With MACE-MPA-0 (machine-learned potential), we obtain for HfMn3Fe3SiGe5 in P2 (+1.6% (100) biaxial strain) an E(ε) − E(0) of 5.974 meV/atom and an average in-plane stress (tensile positive) of 4.213 GPa.
Calculations on Pr2O3 (dipraseodymium trioxide) in P-3m1 with DFT-PBEsol yield a DOS near EF (about ±0.2 eV) of 2.182 states/eV per atom, a degree of spin polarisation around EF of 100 % and a largest single-site spin moment (m_max) of 1.857 μ_B.
Calculations on FeCo in R-3m with DFT (LDA) (remark: doubtful: it includes the strain energy of another functional's geometry) yield an E_form of 0.16 eV per atom.
With PBE+D3(BJ), we obtain for GaB5N4P2 in Cm a conduction-band effective mass of 0.84 m₀.
Calculations on lautite (CuAsS) (+0.5% (010) biaxial strain) with DFT-PBE yield a V/N of 20.2 Å³/atom. When unstrained CuAsS (Pnma) is measured, the volume is 19.35 Å³/atom (298 K, diffraction).
Calculations on ZrCl4 (zirconium chloride) in P2/c (under an applied pressure of 3 GPa) with GW (G0W0@PBE) yield a calculated Eg (direct) of 5.373 eV.
Calculations on full-Heusler Co2FeAl (fixed Co2FeSi cell) with PW91 yield a mean Fermi speed of 6.258 10⁵ m/s and a largest single-site spin moment (m_max) of 2.721 μ_B. When CoFe0.5Al0.5 (Pm-3m) is measured, the ordered moment is 2.68 μB (film, 10 nm, for Fe, 300 K, XMCD sum rules).
With DFT-PBE, we obtain for Ge5SiN8 in Pm (uniaxially strained by +2.25% along [010], zero transverse strain) a tension-positive uniaxial stress of 8.556 GPa.
Calculations on Pb8S6SeTe in R-3m (-1% uniaxial deformation along [0001]) with DFT-PBE yield an average strain perpendicular to the loading direction of 0.335 %.
Calculations on MnFePd3Ni3 in Amm2 (+1.5% (001) biaxial strain) with DFT-PBEsol yield a maximum first-shell bond length around nickel of 2.678 Å and a strain perpendicular to the (001) plane of -1.741 %.
With DFT-PBE, we obtain for MnCoPdNi in Pmm2 a DOS near EF (about ±0.2 eV) of 0.741 states/eV per atom, a mean Fermi speed of 3.014 10⁵ m/s, a degree of spin polarisation around EF of -55.74 % and a largest single-site spin moment (m_max) of 3.382 μ_B.
Calculations on CdHgSe2 in R3m with DFT-PBEsol yield a ρ of 6.852 g/cm³, a mean NN distance of 2.640 Å, a lattice constant a of 4.325 Å, a c-axis length of 21.14 Å and a ⟨dNN⟩ (Se site, 4-fold coordination) of 2.646 Å.
Calculations on FeAlO3 in R-3 with DFT (r2SCAN) yield a magnetic moment per atom of 0.00 μ_B/atom. In the lab, FeAlO3 (orthorhombic, Pna21) shows a saturation moment per atom of 0.08 μB (powder, approximate, spontaneous magnetization per Fe).
With AM05, we obtain for TiMo in Cmmm (ε_biax = +1% in the (001) plane, all other strains zero) a calculated band gap Eg of 0.00 eV.
With vdW-DF2, we obtain for VReSe4 in P-6m2 a DOS near EF (about ±0.2 eV) of 0.707 states/eV per atom, a degree of spin polarisation around EF of -19.10 % and a largest single-site spin moment (m_max) of 0.795 μ_B.
With HSE06@PBE, we obtain for KLiTa2O6 in R3 (+2% uniaxial deformation along [0001]) a calculated band gap Eg of 4.66 eV.